Crystal  Symmetry  System  Theory  Remark  Result  observed
NiAs-type MgTe  P6_3/mmc  (10-10) slab, 11.0 Å slab  PET-OMat-S (machine-learned potential)  -  surface formation energy 0.38 J m⁻²  -
GeSi5  P-1  C substituting for Ge, 1 in 4  PET-OMat-S (machine-learned potential)  -  ΔE_sub 1.62 eV  -
tetragonal SrC2  I4/mmm  (110) surface, 14.6 Å film  PBEsol  doubtful: it includes the strain energy of another functional's geometry  surface formation energy 0.40 J m⁻²  -
tetragonal K2BrI  P4/mmm  Se_I defect, 1 out of 8  PBE  -  unit cell dimension a 4.164 Å; unit-cell parameter c 8.415 Å; average distance from the impurity site to the 8 nearest atoms 3.591 Å; per-atom volume change ΔV/V_0 -1.495 %  -
hexagonal Sn3Si3N8  P-6  In_Si defect, 1 out of 6  r2SCAN  -  maximum site-projected spin moment 0.180 μB  -
HfTe2  -  neutral Te_Hf defect in a sheet, supercell of 36 atoms  PBEsol  -  work function φ 4.67 eV  -
alpha-quartz GeO2  -  (0001) slab, 5.8 Å slab  HSE06@PBE  -  calculated energy band gap 3.78 eV  bulk GeO2 (hexagonal, quartz type, P3121): band gap 6.6 eV
4H-BaMnO3  -  -  BLYP  not the ground state  maximum site-projected spin moment 2.642 μB  BaMnO3 (P63cm): ordered moment 1.31 μB (for Mn, at 1.7 K, by neutron diffraction, on a powder)
Ca2Zn2S3Se  P3m1  (11-20) surface, 4.2 Å film  r2SCAN  -  electron affinity 2.65 eV  -
Hf6C5  C2/m  -  PBEsol  -  N(E) within ~0.4 eV of E_F 0.231 states/eV per atom  -
PtIn2  -  (111) film, about 15 Å thick  PBE  -  work function φ 4.06 eV  -
trigonal MgZn2O3  P3m1  N_O defect (next to 3 Mg and 1 Zn), 16.7% N-doped  r2SCAN  -  total spin magnetic moment of the cell 0.983 μB  -
orthorhombic GaAl2P3  Imm2  (100) slab, 7.7 Å slab  WC  -  IP 5.65 eV  -
Cd2ZnTe3  I-4m2  (100) surface, 9.1 Å film  PET-MAD-S 1.6+D3(BJ) (machine-learned potential)  -  surface formation energy 0.41 J m⁻²  -
PdTa2Se5  -  neutral Va_Pd defect in a sheet, supercell of 32 atoms  PBEsol  -  separation of the outermost nuclei along the surface normal 4.671 Å; average outward relaxation of the first-neighbor shell around the defect -0.269 Å; maximum displacement of a host atom from its unrelaxed position 0.438 Å  -
rhombohedral TaTe2  R-3m  -  LDA  -  N(E) within ~0.2 eV of E_F 0.651 states/eV per atom; mean carrier speed at the Fermi energy 4.934 10⁵ m/s  -